First-principles data

## CdInAsS (R3m)
GGA-PBEsol results
remark: without LO-TO splitting
highest zone-center phonon frequency: 272 cm⁻¹

## CsI2 (C2/m), -2% biaxial strain in the (100) plane
GGA-PBEsol results
remark: without LO-TO splitting
highest zone-center phonon frequency: 161 cm⁻¹

## Pt2P3N (P21), -1.5% uniaxial strain along [010]
MACE-MPA-0 (machine-learned potential) results
remark: without LO-TO splitting
highest zone-center phonon frequency: 574 cm⁻¹

## SrSnSe2 (R-3m)
GGA-PBEsol results
remark: without LO-TO splitting
highest zone-center phonon frequency: 149 cm⁻¹

## ZnAl2O4 (Cmcm)
GGA-PBEsol results
remark: without LO-TO splitting
highest zone-center phonon frequency: 737 cm⁻¹
experiment: ZnAl2O4 (Fd-3m): highest zone-centre phonon = 758 cm⁻¹ (single crystal, Raman)

## Ti2S (P63/mmc), on the lattice of Hf2S
GGA-PBEsol results
remark: without LO-TO splitting
highest zone-center phonon frequency: 244 cm⁻¹

## ordered In0.4Al0.6P (I-4m2), at 3 GPa
GFN1-xTB (tight binding) results
remark: without LO-TO splitting
highest zone-center phonon frequency: 407 cm⁻¹

## YPd2Al3 (P6/mmm)
GGA-PBEsol results
remark: without LO-TO splitting
highest zone-center phonon frequency: 460 cm⁻¹

## TiPdCuGa (F-43m)
MACE-MPA-0 (machine-learned potential) results
remark: without LO-TO splitting
highest zone-center phonon frequency: 186 cm⁻¹

## ZrScAg8 (P4/m)
GGA-PBEsol results
remark: without LO-TO splitting
highest zone-center phonon frequency: 220 cm⁻¹

## NaSr2InI2Br4 (P1), at 0.5 GPa
GGA-PBEsol results
remark: without LO-TO splitting
highest zone-center phonon frequency: 154 cm⁻¹

## Sr2TlIO6 (R3)
GGA-PBEsol results
remark: without LO-TO splitting
highest zone-center phonon frequency: 645 cm⁻¹

## TiCuAl (Imma)
HSE results
remark: without LO-TO splitting
highest zone-center phonon frequency: 485 cm⁻¹

## BaAg2SnS4 (I222)
GGA-PBEsol results
remark: without LO-TO splitting
highest zone-center phonon frequency: 341 cm⁻¹

## CuIn2SbSe2 (I-4m2)
PET-OMat-S+D3(BJ) (machine-learned potential) results
remark: without LO-TO splitting
highest zone-center phonon frequency: 198 cm⁻¹

## AlSbO3 (R3m)
GGA-PBEsol results
remark: without LO-TO splitting
highest zone-center phonon frequency: 688 cm⁻¹

## Sc4Se3SCl4 (Fmm2), +2% biaxial strain in the (001) plane, other dimensions held
r2SCAN+D3(BJ) results
remark: without LO-TO splitting
highest zone-center phonon frequency: 319 cm⁻¹

## KLaTl2I6 (R3)
GGA-PBEsol results
remark: without LO-TO splitting
highest zone-center phonon frequency: 130 cm⁻¹

## In5GaAs2Sb4 (P3m1)
PET-OMat-S (machine-learned potential) results
remark: without LO-TO splitting
highest zone-center phonon frequency: 220 cm⁻¹

## Rh3Sn (I4/mmm), -2% biaxial strain in the (100) plane
SevenNet-l3i5 (machine-learned potential) results
remark: without LO-TO splitting
highest zone-center phonon frequency: 193 cm⁻¹

## ordered SnSe0.5Te0.5 (R-3m), on the lattice of Pb2SeTe
GGA-PBEsol results
remark: without LO-TO splitting
highest zone-center phonon frequency: 133 cm⁻¹

## Cr8Al3B (P422), on the lattice of W8Al3B
GGA-PBEsol results
remark: without LO-TO splitting
highest zone-center phonon frequency: 566 cm⁻¹

## RbIO3 (Pmn21)
PBEsol+D3(BJ) results
remark: without LO-TO splitting
highest zone-center phonon frequency: 692 cm⁻¹

## Cu2CrO2 (P-3m1)
HSE results
remark: not the ground state; without LO-TO splitting
highest zone-center phonon frequency: 680 cm⁻¹